formula & symmetry & theory & result & observed \\
\hline
orthorhombic Ac$_{2}$Cu$_{2}$O$_{5}$ & No. 46 & r²SCAN+U & theoretical least direct gap 1.20 eV & - \\
tetragonal GaGeSbO$_{6}$ & No. 102 & HSE06 & theoretical least direct gap 3.26 eV & - \\
cubic FeSeS & No. 198 & HSE06 & theoretical least direct gap 1.78 eV & - \\
hexagonal Mg$_{3}$Se$_{2}$S & No. 194 & r²SCAN+rVV10 & theoretical least direct gap 3.55 eV & - \\
monoclinic Zn$_{2}$BiSb$_{3}$ & No. 14 & HSE06 & theoretical least direct gap 0.59 eV & - \\
tetragonal Hf$_{2}$GeO$_{6}$ & No. 136 & HSE06 & theoretical least direct gap 4.32 eV; theoretical band gap with spin-orbit coupling 4.33 eV; density 8.48 g/cm³; energy above competing phases 92 meV/atom & - \\
MgBe3SiN4 & P42/m & HSE06 & theoretical least direct gap 5.63 eV; density 3.08 g/cm³; energy above competing phases 148 meV/atom & - \\
Hf3Ni3Sb4 & I-43d & HSE06 & theoretical least direct gap 0.99 eV & - \\
orthorhombic TiGeO$_{4}$ & No. 65 & HSE06 & theoretical least direct gap 2.90 eV; theoretical band gap with spin-orbit coupling 2.90 eV & - \\
WMoSe2S2 & P-6m2 & HSE06+D3 & theoretical least direct gap 1.14 eV; theoretical band gap with spin-orbit coupling 0.89 eV; density 7.83 g/cm³; energy above competing phases 45 meV/atom & WMoSe2S2 (alloy, P63/mmc): optical gap 1.74 eV (nanostructure, UV-Vis absorbance) \\
Bi2HfTiO7 & Imma & HSE06 & theoretical least direct gap 3.82 eV; theoretical band gap with spin-orbit coupling 3.17 eV; density 8.72 g/cm³; energy above competing phases 70 meV/atom & - \\
tetragonal Ba$_{2}$PbTiO$_{6}$ & No. 99 & HSE06 & theoretical least direct gap 2.91 eV & - \\
monoclinic La$_{2}$ScAlO$_{6}$ & No. 14 & HSE06 & theoretical least direct gap 6.07 eV; theoretical band gap with spin-orbit coupling 6.05 eV; density 6.15 g/cm³; energy above competing phases 20 meV/atom & - \\
rhombohedral AlSiCN & No. 160 & HSE06 & theoretical least direct gap 3.47 eV; density 3.25 g/cm³; energy above competing phases 51 meV/atom & - \\
cubic AlN & No. 225 & HSE06 & theoretical least direct gap 7.35 eV; density 4.16 g/cm³; energy above competing phases 145 meV/atom & AlN (F-43m): smallest direct gap 5.93 eV (film, spectroscopic ellipsometry); AlN (point group 6mm, P63mc): density 3.26 g/cm³ \\
triclinic CuPt$_{2}$TiO$_{7}$ & No. 2 & HSE06 & theoretical least direct gap 2.53 eV; density 8.65 g/cm³; energy above competing phases 47 meV/atom & - \\